First-principles data

SrCa₂SSe₂ [Immm], -3.6% biaxial strain in the (001) plane; DFT (r2SCAN); lattice constant a 4.068 Å; lattice constant b 5.758 Å; lattice constant c 12.97 Å; density 3.910 g/cm³; mean distance to the nearest neighbour 2.883 Å; shortest distance from S to its first shell of neighbours 2.879 Å
BaMgF₄ [Cmcm]; DFT (r2SCAN); lattice constant a 4.154 Å; lattice constant b 14.27 Å; lattice constant c 5.750 Å; density 4.631 g/cm³; mean distance to the nearest neighbour 2.076 Å [observed: BaMgF4 (orthorhombic, Cmc21): density = 4.539 g/cm³ (293 K, X-ray density)]
CdI2-type NiO₂; HSE06+D3; lattice constant a 2.761 Å; density 4.977 g/cm³; mean distance to the nearest neighbour 1.846 Å; shortest distance from O to its first shell of neighbours 1.846 Å; longest distance from O to its first shell of neighbours 1.846 Å
RuPt [R3̄m]; DFT (r2SCAN); lattice constant a 2.716 Å; lattice constant c 27.13 Å; density 17.02 g/cm³; mean distance to the nearest neighbour 2.640 Å
TaPt₃ [Fmmm]; DFT (r2SCAN); lattice constant a 5.566 Å; lattice constant b 5.571 Å; lattice constant c 8.042 Å; density 20.41 g/cm³; mean distance to the nearest neighbour 2.783 Å; mean distance from Ta to its 12 nearest neighbours 2.804 Å
SiGe [Fmmm], -1% biaxial strain in the (001) plane; DFT (r2SCAN); lattice constant a 3.877 Å; lattice constant b 9.401 Å; lattice constant c 9.777 Å; density 3.755 g/cm³; mean distance to the nearest neighbour 2.376 Å; shortest distance from Si to its first shell of neighbours 2.337 Å
PbZnS₂ [Pmn2₁], at 1 GPa; r²SCAN+rVV10; lattice constant a 3.919 Å; lattice constant b 11.30 Å; lattice constant c 4.379 Å; density 5.767 g/cm³; mean distance to the nearest neighbour 2.467 Å; shortest distance from S to its first shell of neighbours 2.259 Å
Fe3GaSi2 [P6/mmm]; DFT (r2SCAN); lattice constant a 4.915 Å; lattice constant c 3.870 Å; density 6.017 g/cm³; mean distance to the nearest neighbour 2.409 Å; shortest distance from Si to its first shell of neighbours 2.400 Å; longest distance from Si to its first shell of neighbours 2.400 Å
NdInO [P4/nmm]; DFT (PBEsol); lattice constant a 3.984 Å; lattice constant c 8.162 Å; density 7.050 g/cm³; mean distance to the nearest neighbour 2.557 Å; mean distance from Nd to its 4 nearest neighbours 2.282 Å
ceria (CeO₂) [Fm3̄m]; hybrid DFT (HSE06); lattice constant a 5.394 Å; density 7.282 g/cm³; mean distance to the nearest neighbour 2.336 Å; mean distance from Ce to its 8 nearest neighbours 2.336 Å [observed: a = 5.411 Å (fluorite, powder, after six TPR/OSC redox cycles, XRD), density = 7.3 g/cm³ (cubic)]
HfSTe [P3̄m1]; r²SCAN+rVV10; lattice constant a 3.770 Å; lattice constant c 12.79 Å; density 7.136 g/cm³; mean distance to the nearest neighbour 2.712 Å
rhombohedral perovskite BiAlO₃, +1.6% biaxial strain in the (11-20) plane; DFT (r2SCAN); lattice constant a 5.428 Å; lattice constant c 13.57 Å; density 8.265 g/cm³; mean distance to the nearest neighbour 1.951 Å; shortest distance from Al to its first shell of neighbours 1.870 Å; longest distance from Al to its first shell of neighbours 2.028 Å [observed: unstrained BiAlO3 (R3c): a = 5.375, c = 13.391 Å (powder); unstrained BiAlO3 (perovskite, R3c): density = 8.201 g/cm³ (from unit-cell volume)]
alpha-Bi₂SeO₅, +1.5% biaxial strain in the (001) plane; r²SCAN+D3(BJ); lattice constant a 11.53 Å; lattice constant b 16.51 Å; lattice constant c 5.436 Å; density 7.406 g/cm³; mean distance to the nearest neighbour 1.929 Å; shortest distance from Se to its first shell of neighbours 1.696 Å [observed: Bi2SeO5 (Aem2): a = 11.425, b = 16.244, c = 5.487 Å (293 K, diffraction, on the paper's own axes)]
CuAgAl₂C₂O₂Cl₈ [P1], +0.75% uniaxial strain along [010]; r²SCAN+D3(BJ); lattice constant a 6.857 Å; lattice constant b 7.028 Å; lattice constant c 8.528 Å; density 2.471 g/cm³; mean distance to the nearest neighbour 1.863 Å; shortest distance from O to its first shell of neighbours 1.124 Å
PtAu₂Cu₄ [I4/mmm]; DFT (r2SCAN); lattice constant a 5.457 Å; lattice constant c 7.139 Å; density 13.17 g/cm³; mean distance to the nearest neighbour 2.628 Å
RuCo₃ [R3̄m]; DFT (r2SCAN); lattice constant a 2.575 Å; lattice constant c 24.85 Å; density 9.705 g/cm³; mean distance to the nearest neighbour 2.509 Å
AlB2-type ZrB2 [P6/mmm]; DFT (r2SCAN); lattice constant a 3.168 Å; lattice constant c 3.551 Å; density 6.073 g/cm³; mean distance to the nearest neighbour 2.069 Å [observed: a = 3.167 Å (AlB2 type), density = 6.085 g/cm³]
CsNdS₂ [P6₃/mmc]; DFT (PBEsol); lattice constant a 4.160 Å; lattice constant c 15.79 Å; density 4.789 g/cm³; mean distance to the nearest neighbour 2.972 Å; shortest distance from S to its first shell of neighbours 2.810 Å; longest distance from S to its first shell of neighbours 2.810 Å [observed: a = 4.205 Å]
Ti3Mn2Fe [P4/mmm], -3% biaxial strain in the (001) plane; DFT (PBEsol); lattice constant a 2.845 Å; lattice constant c 8.994 Å; density 7.057 g/cm³; mean distance to the nearest neighbour 2.507 Å; shortest distance from Fe to its first shell of neighbours 2.506 Å; longest distance from Fe to its first shell of neighbours 2.506 Å
Al₇As₅Sb₂ [R3m], at 1.5 GPa; hybrid DFT (HSE06); lattice constant a 4.088 Å; lattice constant c 70.19 Å; density 3.957 g/cm³; mean distance to the nearest neighbour 2.477 Å; shortest distance from Al to its first shell of neighbours 2.445 Å; longest distance from Al to its first shell of neighbours 2.638 Å
ordered Cd₀.₅Zn₀.₅Te [Pmm2], -2% biaxial strain in the (001) plane; hybrid DFT (HSE06); lattice constant a 4.389 Å; lattice constant b 4.389 Å; lattice constant c 19.63 Å; density 5.704 g/cm³; mean distance to the nearest neighbour 2.713 Å; shortest distance from Te to its first shell of neighbours 2.664 Å
In₂GaAlO₆ [P6̄m2], +0.8% biaxial strain in the (0001) plane; DFT (r2SCAN); lattice constant a 3.319 Å; lattice constant c 11.89 Å; density 6.184 g/cm³; mean distance to the nearest neighbour 1.964 Å; shortest distance from In to its first shell of neighbours 2.189 Å; longest distance from In to its first shell of neighbours 2.190 Å
GaAlNP [P4̄m2]; DFT (r2SCAN); lattice constant a 3.507 Å; lattice constant c 9.838 Å; density 3.889 g/cm³; mean distance to the nearest neighbour 2.076 Å
HfTi₃Si₂C₆ [P3m1]; DFT (r2SCAN); lattice constant a 3.286 Å; lattice constant c 16.18 Å; density 4.941 g/cm³; mean distance to the nearest neighbour 1.972 Å; shortest distance from Hf to its first shell of neighbours 2.090 Å; longest distance from Hf to its first shell of neighbours 2.206 Å